We ran rVV10 on MoGaOI4 [C2, monoclinic] and found that its ΔHf is -0.96 eV/atom. When NbZn2Al [P4/mmm, tetragonal] is calculated with HSE06 (remark: doubtful: it includes the strain energy of another functional's geometry), the ΔHf is -0.33 eV/atom. When CrCuTe4 [P2/m, monoclinic] is calculated with MS0, the magnetic moment per atom is 0.48 μB/atom. We ran PBEsol on Au3Sn6BiSb2 [C2/m, monoclinic] (+0.75% uniaxial strain along [001]) and found that its volume per atom is 25.5 Å³ per atom. We ran PBEsol on Cs2AgBiCl6 double perovskite and found that its volume per atom is 30.4 Å³ per atom. Measurements on it find a volume of 31.43 Å³/atom (293 K, diffraction). When OF2 [I41/amd] is calculated with rVV10, the frequency of the lowest Γ-point optical mode (negative values denote imaginary frequencies) is 20.39 cm-1. When NbCo2Cu [Fm-3m, cubic] (on the lattice of NbCo2Al) is calculated with HSE03, the density of states N(E) averaged over approximately EF ± 0.2 eV is 0.444 states/eV per atom, the spin polarisation of the electronic states near the Fermi level is -8.77 % and the highest spin magnetic moment among all atomic sites is 1.970 μB. When 2H-SnS2 [P-3m1, trigonal] (-3% uniaxial strain along [1-100]) is calculated with optPBE-vdW, the calculated lowest direct bandgap is 1.742 eV. Experimentally, unstrained SnS2 (CdI2 type, P-3m1) has a smallest direct gap of 2.88 eV (single crystal, forbidden direct transitions, optical absorption). When Ag4SrSb2 [R-3m, rhombohedral] (on the lattice of Ag4SrAs2) is calculated with HISS, the density of states N(E) averaged over approximately EF ± 0.2 eV is 0.119 states/eV per atom. We ran r2SCAN on TaNbV3 [Cm, monoclinic] and found that its calculated E_gap is 0.00 eV. When orthorhombic Ba2In2O5 (-1% biaxial strain in the (001) plane) is calculated with PBEsol, the elastic strain energy is 1.930 meV atom⁻¹ and the ⟨σ∥⟩ (tension positive) is -1.867 GPa. We ran OFR2 on In2CS [I-42d, tetragonal] and found that its me* is 0.07 m₀.